Computed values

Co3ScB2 (space group P6/mmm)
functional: AM05
atomic volume: 9.9 Å³/atom
lab value: volume 10.27 Å³/atom (diffraction)

PbS (space group F-43m)
functional: r2SCAN meta-GGA
atomic volume: 36.0 Å³/atom
lab value: PbS (Fm-3m): volume 25.91 Å³/atom (150 K, diffraction)

Pb3HgSe2Te2 (space group R-3m)
functional: GFN1-xTB (tight binding)
atomic volume: 27.2 Å³/atom

MoTiSi3C5 (space group P3m1)
functional: DFT-LDA
atomic volume: 11.1 Å³/atom

Al3Zr (space group R-3m)
functional: MS-B86bl
atomic volume: 17.3 Å³/atom
lab value: Al3Zr (I4/mmm): volume 17.28 Å³/atom (diffraction)

AgNiMg2 (space group Fm-3m)
functional: DFT (PBEsol)
atomic volume: 15.7 Å³/atom

Ga2InPdLa (space group I-4m2)
functional: DFT-LDA
atomic volume: 19.8 Å³/atom

CaPd2PAs (space group I4mm)
functional: r2SCAN+rVV10
atomic volume: 17.6 Å³/atom

WNiPt3 (space group Cm)
functional: DFT (PBEsol)
atomic volume: 14.2 Å³/atom

MoTi2C2Si (space group P63mc)
functional: r2SCAN meta-GGA
atomic volume: 11.8 Å³/atom

Ta4Ti2ZrHfGe4 (space group Amm2), at 4 GPa
functional: PET-OMat-S (machine-learned potential)
atomic volume: 17.5 Å³/atom

Ru5MoSi4 (space group P4/mmm)
functional: r2SCAN meta-GGA
atomic volume: 12.8 Å³/atom

GaBNP (space group Pmc21)
functional: vdW-DF2
atomic volume: 12.7 Å³/atom

Pd5Fe4 (space group I4/mmm)
functional: MACE-MPA-0 (machine-learned potential)
atomic volume: 14.2 Å³/atom

PdNb2 (space group I4/mcm)
functional: PET-OMat-S (machine-learned potential)
atomic volume: 17.7 Å³/atom

ZnHgS2 (space group Pmn21)
functional: r2SCAN meta-GGA
atomic volume: 23.5 Å³/atom